Computed values

compound  symmetry  system  theory  remark  result  expt.
orthorhombic LiCuO  Cmme  -  PBEsol  -  energy of formation -1.08 eV per atom  LiCuO (I4/mmm): formation enthalpy = -391.1 kJ/mol, or -1.351 eV/atom (powder, 298 K, HCl solution calorimetry at room temperature)
MnFe2  C2/m  -  PBEsol  -  volume 10.4 Å³ per atom  -
CdF2  -  two-dimensional crystal, uniaxial ε = +0.8% along the shortest lattice translation  RPBE  -  electron affinity 4.62 eV  -
LiNbO2  P63/mmc  -1.2% uniaxial strain along [0001]  LDA  -  calculated smallest direct gap 1.629 eV  -
tetragonal Ba2TiZrO6  P4/mmm  -  MACE-MPA-0 (machine-learned potential)  -  energy of formation -3.28 eV per atom  -
trigonal V2C  P-3m1  -  AM05  -  density of states within about 0.2 eV of the Fermi level 0.505 states/eV per atom; mean Fermi velocity 2.141 10⁵ m/s  -
TaTiWMo  Pmmn  +3% uniaxial strain along [100]  TPSS  -  density of states within about 0.2 eV of the Fermi level 0.990 states/eV per atom  -
TaNbIn2Se4  P-6m2  -  PBEsol  -  lattice constant a 3.392 Å; lattice constant c 36.87 Å; density 7.406 g/cm³; mean distance to the nearest neighbour 2.662 Å; shortest distance from In to its first shell of neighbours 2.922 Å; longest distance from In to its first shell of neighbours 2.961 Å  -
monoclinic GeSiN2O  P21  -  LDA  -  calculated smallest direct gap 3.790 eV  -
hexagonal CeIr5  P6/mmm  15 GPa  r2SCAN  -  lattice constant a 5.160 Å; lattice constant c 4.281 Å; density 18.53 g/cm³; mean distance to the nearest neighbour 2.656 Å; shortest distance from Ir to its first shell of neighbours 2.580 Å; longest distance from Ir to its first shell of neighbours 2.608 Å  CeIr5 (P6/mmm) at ambient pressure: a = 5.282, c = 4.328 Å (diffraction)
Na2Co2SO6  P-1  -  PBE+U  -  net moment 0.00 μB per atom  -
tetragonal MoFeCuZn  P4mm  -  PET-OMat-S (machine-learned potential)  -  volume 13.3 Å³ per atom  -
chalcopyrite BeSiN2  -  +1.6% strain along the [001] axis, no transverse cell relaxation  PBE  -  hole mass (harmonic mean over directions) 0.849 m_e  -
orthorhombic BaSrCoNiO5  Pmmm  2 GPa  PBE+U  doubtful: the run may have ended in a false, metastable or unconverged electronic or spin state  density of states within about 0.2 eV of the Fermi level 0.460 states/eV per atom; spin polarisation near the Fermi level -86.44 %; largest spin moment on one atom 3.142 μB  -
tetragonal La2NiSiTe6  P4/mmm  -  PBE  -  density of states within about 0.2 eV of the Fermi level 0.546 states/eV per atom  -
monoclinic ZrNbMoN3  P21/m  +2% strain along the [001] axis, no transverse cell relaxation  PBE  -  density of states within about 0.4 eV of the Fermi level 0.226 states/eV per atom  -